Calculated properties

ZnSiN2 (P3m1), +2% biaxial strain in the (10-10) plane
functional: PBE+D3(BJ)
computed Eg (direct): 0.659 eV

wurtzite SiGe (P63mc)
functional: GFN1-xTB (tight binding)
reciprocal of the direction-averaged inverse hole effective mass: 0.268 mₑ

orthorhombic SnW3O8 (Immm)
functional: PBEsol
mean W–neighbor distance (6 nearest neighbors): 2.015 Å

indium nitride, +1.2% uniaxial strain along [11-20]
functional: PBEsol
GH: 54.27 GPa
isotropic Young's modulus in the Voigt–Reuss–Hill (VRH) scheme: 143.4 GPa
E_strain: 0.939 meV atom⁻¹
uniaxial tensile stress (negative in compression): 1.790 GPa
Poisson's ratio νH in the Hill approximation: 0.321
vL (polycrystal): 5.452 km s⁻¹

bcc vanadium
functional: RPBE
density of states within about 0.2 eV of the Fermi energy: 1.840 states/eV per atom
average vF: 3.785 10⁵ m/s

trigonal ScGaN2 (P3m1)
functional: PET-OMat-S (machine-learned potential)
orientation-averaged phonon thermal conductivity at room temperature: 42.76 W/(m K)
lattice contribution to the thermal conductivity normal to the c axis at room temperature: 46.54 W/(m K)
lattice thermal conductivity κL along c at room temperature: 35.22 W/(m K)
lattice thermal conductivity (κxx + κyy + κzz)/3 at room temperature with one isotope per element: 43.95 W/(m K)

fluorite-type PtAl2 (Fm-3m)
functional: PBE
bulk modulus B0: 130 GPa

cubic BaSnO3 (Pm-3m)
functional: GW (G0W0@PBE)
computed Eg (direct): 2.610 eV
experimental value: smallest direct gap 3.1 eV (cubic perovskite, single crystal, optical transmission)